compound & space group & system & method & result & experiment \\
\hline
CuBe2BSe4 & I-42m, #121 & - & r²SCAN & shear modulus 56 GPa; Young's modulus 139 GPa & - \\
K2CuCdSiAs3 & Pm, #6 & - & HSE & calculated least direct gap 0.81 eV; calculated band gap with spin-orbit coupling 0.79 eV & - \\
Cs2(NO3)Cl & Pnma & (111) surface & r2SCAN+rVV10 & surface energy 0.2 J/m² & - \\
SbAsTe3 & C2/m, #12 & - & r2SCAN+rVV10 & density 6.19 g/cm³; energy above competing phases -2 meV/atom; cohesive energy 2.74 eV/atom & - \\
Li2CN2 & I4/mmm, #139 & - & r²SCAN & volume 12 Å³ per atom & volume = 11.78 Å³/atom (diffraction) \\
Ra2BaCoO4(O2) & P-1, #2 & - & r2SCAN+U & volume 18 Å³ per atom & - \\
Ho3MgBi5 & P63/mcm, #193 & - & r²SCAN & volume 28 Å³ per atom & - \\
Ca4Ta6O19 & I23 & (211) surface & r²SCAN & surface energy 1.0 J/m² & - \\
TlIn3S3 & Pnnm, #58 & temperature: 300, bands: hse06, carriers: electrons, doping: 19 & strained cells' levels (r2SCAN, without spin-orbit coupling) & electrons' deformation potential 2.2 eV & - \\
ordered GeTe0.5Se0.5 & R3m, #160 & temperature: 300 & r2SCAN+rVV10 & lattice thermal conductivity in its best direction at 300 K by the Boltzmann equation in r2SCAN 2.88 W/(m K); mean lattice thermal conductivity with one isotope of each element at 300 K by the Boltzmann equation in r2SCAN 2.42 W/(m K); share of the heat-carrying phonons' scattering that is by four-phonon collisions at 300 K by the Boltzmann equation in r2SCAN 10.8 %; free path beyond which half of the heat is carried at 300 K by the Boltzmann equation in r2SCAN 9.6 nm; lattice thermal conductivity along a at 300 K by the Boltzmann equation in r2SCAN 2.88 W/(m K); lattice thermal conductivity along b at 300 K by the Boltzmann equation in r2SCAN 2.88 W/(m K) & GeTe0.5Se0.5 (alloy, R3m): thermal conductivity = 1 W/(m K) (300 K, less the electrons' part) \\
ZrV & Pm-3m & - & G0W0 from r2SCAN & lifetime of electrons at 2 eV by G0W0 6.0 fs; inelastic mean free path of electrons at 2 eV by G0W0 1.3 nm; inelastic mean free path of electrons at 5 eV by G0W0 0.4 nm; lifetime of holes at 2 eV by G0W0 6.7 fs; inelastic mean free path of holes at 2 eV by G0W0 1.4 nm & - \\
MoTe2 & Pmn21 & - & r2SCAN+rVV10 & net moment 0.0 μB per atom & - \\
Cu3Ge & P63cm, #185 & - & r²SCAN & density 8.48 g/cm³; energy above competing phases 38 meV/atom; cohesive energy 3.85 eV/atom; states at Fermi level 0.23 per eV per atom & - \\
Hg2TiO4 & Fddd, #70 & - & r2SCAN+U & density 7.73 g/cm³; energy above competing phases 70 meV/atom & - \\
Zn2CoGa3O8 & R-3m, #166 & - & r²SCAN & calculated band gap 2.1 eV & - \\
HoNiC2 & Amm2, #38 & - & r²SCAN & shear modulus 108 GPa; Young's modulus 269 GPa & - \\